At the DFT (r2SCAN) level, Ce4CaN6 (space group C2/m) shows a V/N of 17.1 Å^3/atom.
According to r2SCANh, Ta2NiO6 (space group P321) has a V/N of 10.9 Å^3/atom. Experimentally, Ta2NiO6 (P42/mnm) has a volume of 11.33 Å³/atom (diffraction).
According to DFT (r2SCAN), a (01-11) slab of PbGaTlHf4N2 (space group P3m1) has an E_surf of 1.23 J/m^2.
According to r2SCAN+rVV10, Al7CsO2N6 (space group I-4m2) has a compression modulus of 160 GPa.
At the r2SCAN, without spin-orbit coupling, over all directions level, AuY2KO4 (space group P-3m1) shows an electron effective mass m* of 0.60 m0.
At the hybrid DFT (HSE06) level, V6Ni4Ca5O24 (space group I4_122) (remark: the magnetic order is undecided) shows a net magnetic moment μ of 0.00 μB/atom.
At the RPA, on RPBE's structures level, a (10-11) slab of BeCuTe2 (space group R3m) (sites: 1) shows a ΔE_H* (RPA) of 0.10 eV.
At the hybrid DFT (HSE06) level, Al4Gd2CaSiO12 (space group I4_1/acd) shows a calculated minimum direct energy gap of 6.39 eV.